CoTa (#123) by DFT (r2SCAN) (remark: not the ground state) -> crystallographic density Dx 13.73 g/cm^3, average nearest-neighbor distance ⟨dNN⟩ 2.661 angstrom, length of lattice vector a 3.072 angstrom, unit cell dimension c 3.074 angstrom, average of the 14 shortest interatomic distances from the Co site 2.837 angstrom
Cr4Ta5 (#139) by DFT-PBEsol -> DOS within ~0.2 eV of EF 0.889 states/eV per atom
Kr (#225) by DFT (LDA) -> cell volume per atom 37.8 Å³/atom
Mn3MgSSe3 (#156), with the lattice vectors of MgZn3SSe3 by WC -> magnetic moment 1.82 Bohr magnetons per atom
HfFr2H6 (#164) by PET-MAD-S 1.6 (machine-learned potential) -> cell volume per atom 21.7 Å³/atom
CdCa2O3 (#164) by mBEEF -> direction-averaged hole mass mh (harmonic mean) 0.924 mₑ
PbRbCl3 (#167), with the lattice vectors of RbPbBr3 by DD-RSH-CAM -> theoretical Eg (direct) 4.793 eV
Li3Na2RbP2 (#166) by hybrid DFT (HSE06) -> cell volume per atom 23.1 Å³/atom
Bi2CdGa (#225) by LDA (VWN) -> theoretical energy band gap 0.00 eV
TaPd4Au3 (I4/mmm) by PET-OMat-S (machine-learned potential) -> VRH shear modulus G 51.66 GPa, E_Hill 139.8 GPa, highest zone-center phonon frequency of the computed cell 199.6 1/cm, Poisson's ratio (Voigt–Reuss–Hill average) 0.353, longitudinal sound velocity vl (polycrystalline) 3.885 km/s, transverse elastic wave velocity in the polycrystal 1.850 km/s
As5P3 (#1), P1 atomic arrangement with 58% mixed pairs by r²SCAN+D3(BJ) -> ΔHf 0.03 eV per atom
Cs2CoF5 (P4/mmm) by PET-OMat-S (machine-learned potential) -> VRH shear modulus G 13.38 GPa, E_Hill 33.35 GPa, Poisson's ratio (Voigt–Reuss–Hill average) 0.246
Na6AsPS8 (#6), ε_[001] = +2%, uniaxial by DFT-PBEsol (remark: doubtful) -> electron effective mass m* 1.74 mₑ
Nb2O5 (C2/m) by DD-r²SCANH -> theoretical Eg (direct) 5.256 eV [experiment: Nb2O5 (orthorhombic T-phase, Pbam): band gap 3.42 eV (powder, UV-vis spectroscopy)]
Fe8GaN4 (I4/m) by MACE-MPA-0 (machine-learned potential) -> cell volume per atom 9.6 Å³/atom
Al7P4As3 (R3m) by GFN1-xTB (tight binding) -> VRH shear modulus G 33.21 GPa, E_Hill 85.81 GPa, stiffness matrix element C11 121.2 GPa, stiffness matrix element C12 46.15 GPa, stiffness matrix element C13 38.48 GPa, stiffness matrix element C33 129.6 GPa
C6H5I2N (#19) by r²SCAN+D3(BJ) -> cell volume per atom 14.4 Å³/atom [experiment: volume 14.58 Å³/atom (200 K, diffraction)]
NbLaBa2O6 (#12), uniaxial [010] strain of +3%, laterally clamped by DFT (r2SCAN) -> theoretical Eg (direct) 3.603 eV
AlMnCu2O4 (#164) by CHGNet 0.3.0 (machine-learned potential) (remark: without LO-TO splitting) -> highest Γ-point phonon frequency 675 1/cm
AlPt2 (#139) by DFT-PBEsol -> bulk elastic modulus 229 GPa
NbSr3N3 (#63) by TASK -> electron effective mass m* 0.83 mₑ
C10H6Se2 (P-1) by HSE06+D3 -> electron effective mass m* 1.44 mₑ
Al2Zn2FeMn3 (#69) by DFT (r2SCAN) -> bulk elastic modulus 118 GPa
ZrSe2 (#129) by MS-B86bl (remark: doubtful: it includes the strain energy of another functional's geometry) -> ΔHf -1.04 eV per atom
LaAu4Ag (F-43m) by DFT-PBEsol (remark: without LO-TO splitting) -> highest Γ-point phonon frequency 215 1/cm
SnSi2O6 (#21) by DFT (r2SCAN) -> cell volume per atom 16.2 Å³/atom
KAgC2N2 (R-3m), -3% uniaxial strain along [1-100] by TASK -> theoretical Eg (direct) 4.738 eV
Ag8SbP2 (#12) by DFT (LDA) -> DOS within ~0.4 eV of EF 0.244 states/eV per atom
Sn4Fe5Si (#123) by PET-OMat-S (machine-learned potential) -> VRH shear modulus G 36.98 GPa, E_Hill 99.88 GPa, stiffness matrix element C11 182.7 GPa, stiffness matrix element C12 45.75 GPa, stiffness matrix element C13 90.68 GPa, stiffness matrix element C33 196.1 GPa
Ti5In3 (Cmmm) by PET-OMat-S (machine-learned potential) -> bulk elastic modulus 93 GPa
Ag2YbP2 (#164) by DFT (LDA) -> DOS within ~0.2 eV of EF 0.749 states/eV per atom
Mn3W5 (#123) by vdW-DF-C09 -> DOS within ~0.2 eV of EF 1.251 states/eV per atom, near-EF spin polarization 48.75 %, largest local magnetic moment (spin contribution) 1.104 μ_B